{"compound": "monoclinic PbAgNaSe2", "space_group": "P2/c, No. 13", "method": "HSE06", "calculated minimum direct band gap [eV]": 2.452}
{"compound": "tetragonal Al5Ir2Nb", "space_group": "I4/mmm, No. 139", "system": "using the NbNi2Al5 cell parameters", "method": "HSE06", "incompressibility [GPa]": 229}
{"compound": "Ti3C2Si", "space_group": "P63/mmc", "method": "HSEsol", "density of states within about 0.4 eV of the Fermi energy [states/eV per atom]": 0.244}
{"compound": "rhombohedral Sn7S2Se2Te3", "space_group": "R-3m, No. 166", "system": "+1.2% (0001) biaxial strain", "method": "PBEsol", "E_strain [meV per atom]": 1.798, "mean in-plane normal stress in the tension-positive convention [GPa]": 0.892}
{"compound": "BiPbF7", "space_group": "P-1", "method": "HSE06", "calculated minimum direct band gap [eV]": 2.833, "orientationally averaged effective hole mass (harmonic average) [m0]": 2.147}
{"compound": "monoclinic AlB2N3", "space_group": "C2/m, No. 12", "system": "at p = 1 GPa", "method": "r²SCAN+rVV10", "remark": "doubtful", "orientationally averaged effective hole mass (harmonic average) [m0]": 1.023}
{"compound": "cubic ZnPb3Se4", "space_group": "P-43m, No. 215", "method": "r2SCAN", "remark": "doubtful: the gap is so narrow that the bands may be crossed or inverted", "calculated minimum direct band gap [eV]": 1.324}
{"compound": "trigonal CrLiCs2H6", "space_group": "P-3m1, No. 164", "system": "moments aligned ferromagnetically", "method": "LDA+SOC", "largest local magnetic moment (spin contribution) [Bohr magnetons]": 2.893, "maximum absolute site-resolved orbital moment m_orb [Bohr magnetons]": 0.022}
{"compound": "NaSrSb", "space_group": "P63/mmc", "method": "LDA", "isotropic shear modulus μ (Hill approximation) [GPa]": 12.37, "E_Hill [GPa]": 33.02, "stiffness matrix element C11 [GPa]": 51.39, "stiffness matrix element C12 [GPa]": 41.77, "stiffness matrix element C13 [GPa]": 8.98, "stiffness matrix element C33 [GPa]": 77.60}
{"compound": "Pd3TaTeSe7", "space_group": "Pm", "system": "-2.4% uniaxial strain along [001]", "method": "rVV10", "atomic volume [Å³/atom]": 22.7}
{"compound": "Ni2SiGe", "space_group": "Fm-3m", "system": "at 12 GPa", "method": "PET-MAD-S 1.6 (machine-learned potential)", "atomic volume [Å³/atom]": 11.0}
{"compound": "rhombohedral ordered Ca0.5Sr0.5InCl3", "space_group": "R3, No. 146", "method": "LDA", "calculated E_gap [eV]": 3.65}
{"compound": "tetragonal VGdO4", "space_group": "P4/nbm, No. 125", "method": "HSE06", "calculated E_gap [eV]": 3.70}
{"compound": "monoclinic SbIn3S6", "space_group": "P21/m, No. 11", "method": "HSE06", "calculated E_gap [eV]": 2.33}
{"compound": "orthorhombic ordered MgSb0.5As1.5", "space_group": "Cmc21, No. 36", "method": "PBEsol+D3(BJ)", "calculated minimum direct band gap [eV]": 0.662}
{"compound": "tetragonal NaBrF", "space_group": "I4/mmm, No. 139", "system": "using the NaClF cell parameters", "method": "r²SCAN-L", "CBM effective mass [m0]": 0.78}
{"compound": "Mn2Fe3Al", "space_group": "P4/mmm", "method": "PBEsol", "magnetic moment per atom [μ_B/atom]": 0.84}
{"compound": "monoclinic ordered RuAs1.5P0.5", "space_group": "Pm, No. 6", "method": "r2SCAN", "E_f [eV atom⁻¹]": -0.51}
{"compound": "hexagonal Co6ZrGe6", "space_group": "P6/mmm, No. 191", "method": "PBEsol", "atomic volume [Å³/atom]": 12.8, "measured": "volume 13.32 Å³/atom (diffraction)"}
{"compound": "monoclinic Au4CdLi3Ba3", "space_group": "Cm, No. 8", "method": "PBEsol", "remark": "doubtful", "a-axis lattice constant [Å]": 17.16}
{"compound": "CsSbN2", "space_group": "Fd-3m", "system": "at 4 GPa", "method": "LC-ωPBE", "calculated minimum direct band gap [eV]": 7.731}
{"compound": "trigonal GaBN2", "space_group": "P3m1, No. 156", "system": "+2% (0001) biaxial strain", "method": "MACE-MPA-0 (machine-learned potential)", "E_strain [meV per atom]": 8.839, "mean in-plane normal stress in the tension-positive convention [GPa]": 7.944}
{"compound": "CrAsSe", "space_group": "Pca21", "system": "spins 90° spiral", "method": "LDA+U", "magnetic moment per atom [μ_B/atom]": 0.00}
{"compound": "tetragonal RuYPO", "space_group": "P4/nmm, No. 129", "system": "+0.5% (001) biaxial strain", "method": "PBEsol", "density of states within about 0.2 eV of the Fermi energy [states/eV per atom]": 0.319, "E_strain [meV per atom]": 0.626, "mean in-plane normal stress in the tension-positive convention [GPa]": 1.295}